Simulation summary

* tetragonal ZrYbS<sub>2</sub>F<sub>2</sub> (space group P4mm): SevenNet-0 (machine-learned potential) (remark: without LO-TO splitting) highest optical phonon frequency at Γ 415 cm-1
* quartz (silicon dioxide) (space group P3<sub>2</sub>21): BKS (force field) energy relative to the rutile phase 50.71 meV atom⁻¹
* alpha-gallia (space group R-3c), -2.4% uniaxial strain along [11-20]: PET-OMAD-S (machine-learned potential) volume 9.6 Å3/atom; vs observed: unstrained Ga2O3 (C2/m): volume = 10.44 Å³/atom (273 K, diffraction)
* half-Heusler HfNiSn (space group F-43m): DFT-r2SCAN (remark: without LO-TO splitting) highest optical phonon frequency at Γ 228 cm-1
* tetragonal BiY<sub>2</sub>O<sub>2</sub> (space group I4/mmm): DFT (LDA) volume 19.0 Å3/atom
* alpha-cristobalite germanium oxide (space group P4<sub>1</sub>2<sub>1</sub>2), +1% uniaxial strain along [110], other dimensions held: PBE0@PBE calculated minimum vertical band gap 6.071 eV; vs observed: unstrained GeO2 (rutile, P42/mnm): band gap = 4.68 eV
* tetragonal NiPtIr<sub>3</sub>Si<sub>5</sub> (space group P4mm): PET-OMat-S (machine-learned potential) volume 13.3 Å3/atom
* orthorhombic Ni<sub>5</sub>Fe<sub>3</sub> (space group Pmm2), +1% biaxial strain in the (001) plane: MEAM (force field) strain energy 2.044 meV atom⁻¹, mean biaxial stress (tension positive) 2.865 GPa
* BaMn7O12 (space group Im-3): PBE+U volume 10.9 Å3/atom
* tetragonal InLaMgO<sub>4</sub> (space group I4mm): TPSS hole effective mass (harmonic mean over directions) 2.006 mₑ
* TaNbC (space group P-3m1), +1.5% biaxial strain in the (11-20) plane: PET-OMat-S (machine-learned potential) (remark: without LO-TO splitting) highest optical phonon frequency at Γ 631 cm-1
* wurtzite cadmium selenide, +2% uniaxial strain along [0001]: SCAN (remark: doubtful: the differences between the cells may be largely numerical noise or rounding; without LO-TO splitting) highest optical phonon frequency at Γ 185 cm-1
* δ′-dititanium nitride, -1.5% biaxial strain in the (001) plane: DFT-PBE (001) out-of-plane strain 0.870 %
* rhombohedral ordered Cd<sub>0.5</sub>Zn<sub>0.5</sub>Se (space group R3m), +1% biaxial strain in the (0001) plane: Stillinger-Weber (force field) strain energy 2.024 meV atom⁻¹, mean biaxial stress (tension positive) 1.277 GPa
* monoclinic V<sub>3</sub>AuO<sub>8</sub> (space group P2<sub>1</sub>/m): PBE+U formation enthalpy -1.98 eV per atom
* cubic TiHfBaEuO<sub>6</sub> (space group F-43m), -1% biaxial strain in the (001) plane: DFT-PBE volume 13.3 Å3/atom
* Cd2ClBr3, sheet: DFT-PBEsol E<sub>vac</sub> − E<sub>VBM</sub> 7.22 eV
* B2 AuZn (space group Pm-3m), +4.5% shear strain between [001] and [110]: PBE+D4 calculated energy band gap 0.00 eV; vs observed: unstrained AuZn (CsCl type, Pm-3m): band gap = 0 eV (a metal, no gap)
* spinel Ti<sub>2</sub>CuS<sub>4</sub>, +2% biaxial strain in the (001) plane, other dimensions held: DFT-r2SCAN strain energy 9.177 meV atom⁻¹, mean biaxial stress (tension positive) 4.129 GPa
* tetragonal Ir<sub>2</sub>Pb<sub>2</sub>O<sub>5</sub> (space group P4/mmm): DFT-PBEsol volume 13.7 Å3/atom
* monoclinic Cu<sub>3</sub>Au<sub>2</sub>Co (space group P2/m), +0.5% biaxial strain in the (001) plane: DFT-PBE N(E) within ~0.2 eV of E<sub>F</sub> 0.607 states/eV per atom, spin polarization near E<sub>F</sub> -52.26 %, maximum spin magnetic moment on a single atom 1.658 μB, strain energy 0.536 meV atom⁻¹, mean biaxial stress (tension positive) 1.336 GPa
* inverse spinel magnesium orthostannate (space group Imma): DFT-PBE volume 12.0 Å3/atom
* tetragonal RuTiSr<sub>2</sub>O<sub>6</sub> (space group I4/m), +2.4% biaxial strain in the (001) plane: DFT-HSE06 calculated energy band gap 0.00 eV
* monoclinic Cd<sub>2</sub>Si<sub>2</sub>P<sub>3</sub>I<sub>3</sub> (space group Cm): rev-vdW-DF2 N(E) within ~0.2 eV of E<sub>F</sub> 0.220 states/eV per atom